{"formula": "SrRuIrGa2", "sg": "I-4m2", "xc": "PET-OMat-S (machine-learned potential)", "stiffness matrix element C44 [GPa]": 16.70, "Poisson's ratio (Voigt–Reuss–Hill average)": 0.339, "vL (polycrystal) [km/s]": 3.377, "shear sound speed (polycrystalline) [km/s]": 1.665, "Debye characteristic temperature from elastic data [K]": 206.1}
{"formula": "CuTaNbSb3", "sg": "I212121, no. 24", "xc": "PET-OMAD-S (machine-learned potential)", "shear sound speed (polycrystalline) [km/s]": 2.674, "Debye characteristic temperature from elastic data [K]": 330.4}
{"formula": "low-temperature monoclinic BiPO4", "xc": "DFT (r2SCAN)", "calculated widest gap in the density of states around EF [eV]": 4.445, "calculated HOMO-LUMO gap [eV]": 4.445, "experiment": "band gap 3.87 eV (powder, diffuse reflectance)"}
{"formula": "LaCu3Ga4", "sg": "P4/mmm, no. 123", "xc": "r2SCAN+SOC", "average DOS within approximately ±0.4 eV of the Fermi level [states/eV per atom]": 0.427}